crystal & symmetry & case & theory & remark & result & experiment \\
\hline
Pb4SiGe3 & R3m & - & r²SCAN+rVV10 & - & V/N 29.7 Å^3/atom & - \\
Rb₂VMnF₆ & #225 & - & SCAN+rVV10 & - & conduction-band effective mass 0.49 m_e & - \\
Mg₃ZnO₄ & #156 & - & PBE0 & - & computed minimum direct band gap 4.546 eV & - \\
BaSrCl4 & R-3m & - & r²SCAN+D3(BJ)-ATM & - & conduction-band effective mass 0.91 m_e & - \\
RbNbSe₃ & #36 & (001) plane strained biaxially by +1% & r2SCAN & - & distance from Se to its farthest first-shell neighbor 2.907 Å; ε_zz (z normal to the (001) plane) -0.128 % & - \\
wurtzite CdSe & #186 & (101̄0) plane strained biaxially by -0.5% & r²SCAN0 & - & computed band gap E_g 2.49 eV & unstrained CdSe (hexagonal, P63mc): band gap = 1.8 eV \\
AuZnAl₄ & #141 & - & HSE06 & - & computed band gap E_g 0.00 eV & - \\
TiS₂ & #136 & - & SCAN & - & mean density of states in a window of roughly ±0.2 eV centred on E_F 0.072 states/eV per atom & - \\
CaSeO₄ & #31 & - & PBEsol & - & conduction-band effective mass 0.60 m_e & - \\
TiRuW₂N₄ & #25 & with the lattice vectors of TiNbW₂N₄ & PBEsol & - & computed band gap E_g 0.00 eV & - \\
Cs₃SeO₄F & #215 & - & HSE06 & - & computed band gap E_g 5.92 eV & - \\
Ta3Pd2 & I4/mmm & -2% biaxial strain in the (001) plane & PBEsol & - & computed band gap E_g 0.00 eV & - \\
hexagonal ZnTiO₃ & - & uniaxially strained by +0.75% along [0001] & r²SCAN+D3(BJ)-ATM & - & energy relative to the unstrained structure 0.403 meV per atom; uniaxial tensile stress (negative in compression) 1.679 GPa & - \\
Lu₂Hf₂O₇ & #12 & with the lattice vectors of La₂Hf₂O₇ & DD-r²SCANH & - & computed minimum direct band gap 6.848 eV & - \\
RuRh & I41/amd & - & r2SCAN & - & ab-plane electron-phonon resistivity at room temperature 9.381 μΩ·cm; c-axis electron-phonon resistivity at room temperature 11.88 μΩ·cm; λ_e-ph 0.663; electron mean free path at room temperature 4.560 nm & - \\
Nb₅W & #12 & - & PBEsol & - & Debye temperature from elastic constants 240.1 K & - \\
M'-type YTaO₄ & - & under +3% shear between [010] and [100] & PBEsol & - & lowest q = 0 optical phonon frequency ν_opt (minus sign if imaginary) 118.1 cm^-1 & - \\
YScPt₄Al₂ & #187 & - & PBEsol & - & V/N 17.5 Å^3/atom & - \\
LaYTa₂O₈ & #3 & (001) plane strained biaxially by +2.4%, remaining dimensions unchanged & r2SCAN & - & ε_s 25.0 & - \\
ZnScSe2 & R-3m & - & r2SCAN & - & mass density 5.433 g/cm³; ⟨d_NN⟩ 2.737 Å; lattice constant a 3.770 Å; c-axis length 19.99 Å; average distance from the Zn site to its 6 nearest neighbors 2.749 Å & - \\
InSb & I4/m & - & LDA & doubtful: it includes the strain energy of another functional's geometry & formation energy from the elements 0.03 eV/atom & InSb (F-43m): formation enthalpy = -30.5 kJ/mol \\
SrCaHf₂O₆ & #44 & - & r²SCAN+D3(BJ)-ATM & - & computed band gap E_g 4.70 eV & - \\
Sn₂P₂Te₅ & #164 & - & sX-LDA & - & V/N 27.1 Å^3/atom & - \\
CaMgSn & #216 & - & r2SCAN & - & formation energy from the elements -0.55 eV/atom & - \\
SbAlF₆ & #148 & - & PET-OMat-S (machine-learned potential) & - & compression modulus 18 GPa & - \\
SrTaIr & #129 & - & MS-B86bl & - & computed band gap E_g 0.00 eV & - \\
Sr₂ZnAl & #160 & - & HSE06 & - & computed band gap E_g 0.00 eV & - \\
wurtzite ZnO & - & under +3% shear between [0001] and [112̄0] & Tersoff (force field) & - & energy relative to the unstrained structure 1.407 meV per atom; shear stress 1.235 GPa & - \\
V₈SiGe₃ & #89 & - & r2SCAN & - & mean density of states in a window of roughly ±0.4 eV centred on E_F 0.866 states/eV per atom & - \\
SrCoF₆ & #166 & uniaxially strained by +0.75% along [11̄00] & PBEsol & - & mean density of states in a window of roughly ±0.2 eV centred on E_F 0.775 states/eV per atom; spin polarization near the Fermi level -99.97 %; maximum site-projected spin moment 0.734 μB & - \\
Mg₂HgSeTe₂ & #1 & - & PBEsol & doubtful: it relaxed to a cell whose proportions differ from the given one's by over 8% & V/N 31.3 Å^3/atom & - \\
Ti₅Ga & #65 & - & r2SCAN & - & distance from Ti to its farthest first-shell neighbor 2.908 Å & - \\